When Hf$_2$Si$_3$Ge$_5$ [R3m, no. 160] is calculated with SCAN+rVV10 (remark: doubtful: it includes the strain energy of another functional's geometry), the E$_f$ is 0.27 eV atom⁻¹. We ran MN12-SX on cubic perovskite CsMgCl3 [Pm-3m] and found that its theoretical energy band gap is 5.96 eV. As measured, CsMgCl3 (P63/mmc) has a band gap of 8.5 eV. We ran DFT-HSE06 on MgZnO$_2$ [R3m, no. 160] and found that its theoretical minimum direct band gap is 3.388 eV. Experiment gives MgZnO2 (alloy, P63mc) a band gap of 4.5 eV (film). When Cs$_2$AuF [R-3m, no. 166] is calculated with SevenNet-l3i5 (machine-learned potential), the lowest optical phonon frequency at Γ (imaginary shown as negative) is -30.63 cm⁻¹. When ZnGaAlSO$_3$ [P1, no. 1] is calculated with MS-PBEl, the theoretical energy band gap is 2.79 eV. When ZrAl3-type Pd$_3$In (+2% [001] uniaxial strain) is calculated with DFT-r2SCAN, the N(E) within ~0.2 eV of E$_F$ is 0.330 states/eV per atom, the strain energy is 1.477 meV/atom and the uniaxial stress (tension positive) is 1.456 GPa. We ran DFT-HSE06 on ScPdCuZn [F-43m, no. 216] (remark: without LO-TO splitting) and found that its highest-frequency Γ mode without LO–TO splitting is 237 cm⁻¹. When MoNiGe [Imma, no. 74] is calculated with DFT-PBEsol, the lowest optical phonon frequency at Γ (imaginary shown as negative) is 54.42 cm⁻¹. We ran DFT-r2SCAN on Y2CoRu3P4 [C222] and found that its lattice parameter a is 5.600 Å, its b lattice parameter is 9.608 Å, its unit-cell parameter c is 5.598 Å, its mass density is 7.320 g/cm^3, its mean NN distance is 2.448 Å and its shortest Co nearest-neighbour distance is 2.291 Å. When Li$_3$RhO$_4$ [Cmmm, no. 65] ((010)-plane biaxial strain: -2%) is calculated with TASK, the max. atomic spin moment m$_s$ is 1.054 μB. When Cu2PbSeTe2 [Cmc21] is calculated with DFT-PBEsol, the E$_f$ is -0.08 eV atom⁻¹. When In$_3$Ga$_2$P$_4$Sb [R3m, no. 160] is calculated with DFT-HSE06, the average volume per atom is 25.2 Å³/atom.